Calculated properties

| crystal | space group | theory | theoretical band gap Eg [eV] | measured |
|---|---|---|---|---|
| AgBrF3 | P1 | DFT-HSE06 | 1.80 | - |
| GaFeGd3S7 | P63, #173 | DFT-HSE06 | 2.43 | - |
| FeSrSi | P4/nmm, #129 | DFT-HSE06 | 0.00 | - |
| Cs2SnGeBr6 | Fm-3m | DFT-HSE06 | 0.78 | Cs2SnGeBr6 (alloy, Pm-3m): band gap = 1.9 eV (diffuse reflectance) |
| SrCo2(PO4)2·2H2O | C2/m, #12 | r2SCAN+U | 3.43 | - |
| LiSiB | F-43m | DFT-HSE06 | 0.68 | - |
| C12H22Cl2MgN10O6 | P-1, #2 | DFT-HSE06 | 3.95 | - |
| Zr3Mn2S8 | C2/m, #12 | DFT-HSE06 | 1.32 | - |